Computed values

| formula | symmetry | case | method | remark | result | measured |
|---|---|---|---|---|---|---|
| NaTe | P6₃/mmc, No. 194 | - | r2SCAN | - | average volume per atom 32 Å^3/atom | - |
| InGa2AlP4 | P-42m | - | TASK | - | calculated VBM–CBM gap 2.2 eV | - |
| YPd₄Ag | F4̄3m, No. 216 | - | r2SCAN+D3(BJ) | - | density of states within about 0.2 eV of the Fermi energy 0.746 states/eV per atom | - |
| Al₃P₂As | I4̄m2, No. 119 | +1.5% biaxial strain in (001), no Poisson relaxation | PBEsol | without LO-TO splitting | ω_max(Γ) 422 cm⁻¹ | - |
| MgHgS2 | P3m1 | +2.25% uniaxial strain along [1-100], other dimensions held | PBEsol | - | wavenumber of the lowest-lying optical phonon at the Brillouin zone centre (negative if imaginary) 24.44 cm⁻¹ | - |
| zinc telluride | P6₄22, No. 181 | uniaxial strain ∥ [0001]: +2.25% | WC | - | average volume per atom 25 Å^3/atom | unstrained ZnTe (F-43m): volume 28.22 Å³/atom (diffraction) |
| BaGa₂As₂O₇ | R32, No. 155 | - | r2SCAN | - | average volume per atom 17 Å^3/atom | - |
| Mg₂ZnCd₂O₅ | Imm2, No. 44 | - | HISS | - | calculated VBM–CBM gap 3.1 eV | - |
| Hg₅S₂SeTe₂ | R3m, No. 160 | - | PBEsol | - | G_VRH 13.96 GPa; polycrystalline Young's modulus (Hill) 38.21 GPa; elastic stiffness constant C11 67.80 GPa; elastic stiffness constant C12 41.57 GPa; elastic stiffness constant C13 34.48 GPa; elastic stiffness constant C33 78.67 GPa | - |
| ordered Ba₀.₅Ca₁.₅Zn | P4mm, No. 99 | - | BLYP | without LO-TO splitting | ω_max(Γ) 165 cm⁻¹ | - |
| CaSnO3 | R-3 | -3% uniaxial strain along [11-20] | PBEsol | - | energy relative to the unstrained structure 5.852 meV atom⁻¹; stress along the uniaxial loading direction (positive for tension) -4.503 GPa | - |
| dinickel boride | I4/mcm, No. 140 | +2% biaxial strain in (001), no Poisson relaxation | optB88-vdW | - | density of states within about 0.2 eV of the Fermi energy 0.660 states/eV per atom | - |
| Li₂ZnGeSe₄ | I4̄2m, No. 121 | - | PBEsol | doubtful | orientationally averaged electronic relative permittivity ε_r,∞ 6.462; direction-averaged n(0) 2.542 | - |
| MgCdZnTe₂Se | C2, No. 5 | - | RS-DDH | - | calculated VBM–CBM gap 2.2 eV | - |
| Ti₃Ta₂NbV₃Ru₃ | Cmm2, No. 35 | - | r2SCAN+rVV10 | - | ΔE_f -0.4 eV atom⁻¹ | - |
| MgZn₅S₂Se₄ | Cm, No. 8 | - | HSE06 | - | calculated VBM–CBM gap 2.7 eV | - |
| Mg₂CdSc₆In₃ | C2/m, No. 12 | +2.4% biaxial strain in (100), no Poisson relaxation | PET-MAD-S 1.6 (machine-learned potential) | without LO-TO splitting | ω_max(Γ) 272 cm⁻¹ | - |
| wurtzite cadmium(II) oxide | - | uniaxial strain ∥ [11̄00]: +1% | SOGGA | - | calculated VBM–CBM gap 0.0 eV | CdO (Fm-3m): optical gap 2.3 eV (undoped) |
| CsLiHgSe₂ | I4̄m2, No. 119 | - | PBEsol | doubtful | orientationally averaged electronic relative permittivity ε_r,∞ 6.644; direction-averaged n(0) 2.578 | - |
| InAl₃N₃As | Pm, No. 6 | - | r2SCAN+SOC | - | density of states within about 0.2 eV of the Fermi energy 0.048 states/eV per atom | - |
| Ca₃Al₂Se₆ | R3, No. 146 | - | r2SCAN | - | wavenumber of the lowest-lying optical phonon at the Brillouin zone centre (negative if imaginary) 42.21 cm⁻¹; orientationally averaged electronic relative permittivity ε_r,∞ 4.774; direction-averaged n(0) 2.185; n_e − n_o -0.025 | - |
| InGaP2 | Cmmm | - | PBEsol | without LO-TO splitting | ω_max(Γ) 375 cm⁻¹ | InGaP2 (alloy, F-43m): highest zone-centre phonon 372 cm⁻¹ (infrared transmission) |
| HfNi₅ | Cmmm, No. 65 | under biaxial strain of +1.5% in the (100) plane | r2SCAN+SOC | doubtful: the average over energy may be far from the value at the Fermi level itself, and can even change the other way | density of states within about 0.2 eV of the Fermi energy 1.003 states/eV per atom | - |
| CsLiS | P4/nmm | - | LAK | doubtful | reciprocal of the direction-averaged inverse hole effective mass 1.426 m₀ | - |
| Ni₅Al | Cmmm, No. 65 | uniaxial strain ∥ [001]: -1.5% | LDA | - | density of states within about 0.2 eV of the Fermi energy 1.190 states/eV per atom; spin polarization around the Fermi energy -42.86 %; largest local magnetic moment (spin contribution) 0.262 μB | - |
| ZrTaTi2Si4 | Pm | - | PET-OMAD-S (machine-learned potential) | - | compression modulus 154 GPa | - |
| InAl2N3 | P3m1 | +3% uniaxial strain along [0001], other dimensions held | HSE06 | - | calculated smallest valence-to-conduction band gap at the same k-point 2.006 eV | - |
| cubic antiperovskite Ca₃GeO | - | uniaxial strain ∥ [001]: +1.5%, transverse dimensions constant | PBEsol | without LO-TO splitting | ω_max(Γ) 343 cm⁻¹ | - |
| beta-titanium tribromide | - | - | rVV10 | doubtful: the k-mesh, or the interpolation on it, may be too coarse | net magnetization 0.0 μB/atom | - |
| Rb₂InBiIBr₅ | P1, No. 1 | - | PET-OMat-S (machine-learned potential) | - | ΔE_f -1.3 eV atom⁻¹ | - |
| Cs2SrZnBi2 | P-4m2 | - | PBEsol+D3 | - | ΔE_f -0.5 eV atom⁻¹ | - |
| TiCoSi | P4/nmm | at 10 GPa | r2SCAN | - | relative change in volume ΔV/V_0 -4.789 % | - |